PBEsol run on 15R-zinc sulfide (space group R3m), neutral zinc vacancy defect (Vac_{Zn}) (site 5 of 5), supercell of 40 atoms finished: average nearest-neighbor outward relaxation at the defect site = -0.070 Å, maximum host-atom displacement Δr_max = 0.168 Å
PBE0@PBE run on ordered Rb₀.₅Na₀.₅H (space group P4/mmm), cesium-on-rubidium substitution (Cs_{Rb}), 1 out of 8 finished: computed largest energy gap near the Fermi level = 3.537 eV, computed energy gap between occupied and unoccupied states = 3.537 eV
r2SCAN run on (100) Ga₃As₂Sb surface (space group I4̄m2), t_film = 10.3 Å finished: computed direct gap Eg,dir = 0.855 eV
r2SCAN run on ordered In₀.₄Al₀.₆As₀.₄Sb₀.₆ (space group Cm), neutral aluminum vacancy defect (Vac_{Al}) (site 1 of 3), 30-atom simulation cell, with respect to the elemental phases (remark: doubtful) finished: E_form = 3.23 eV
TPSS run on MoSTe (space group P-3m1) finished: computed energy gap between occupied and unoccupied states = 0.000 eV
PBE+D3(BJ) run on ordered W₀.₂₅Mo₀.₇₅S₂ (space group Pmm2), neutral molybdenum vacancy defect (Vac_{Mo}) (site 3 of 3), supercell of 24 atoms (remark: doubtful: the moment doesn't fit the electron count, so bands are partly filled on this k-mesh) finished: net spin magnetisation per cell = 1.149 μ_B, largest on-site spin moment = 0.309 μ_B
HSE06@PBE run on (110) 3C-silicon carbide surface (space group F4̄3m), film thickness: 10.8 Å, termination: H finished: computed band-gap energy = 2.76 eV; vs observed: bulk SiC (F-43m): band gap = 2.3 eV
WC run on (100) body-centered tetragonal zinc oxide surface, t_film = 11.1 Å (remark: doubtful: it includes the strain energy of another functional's geometry) finished: surface energy per unit area = 0.84 J/m^2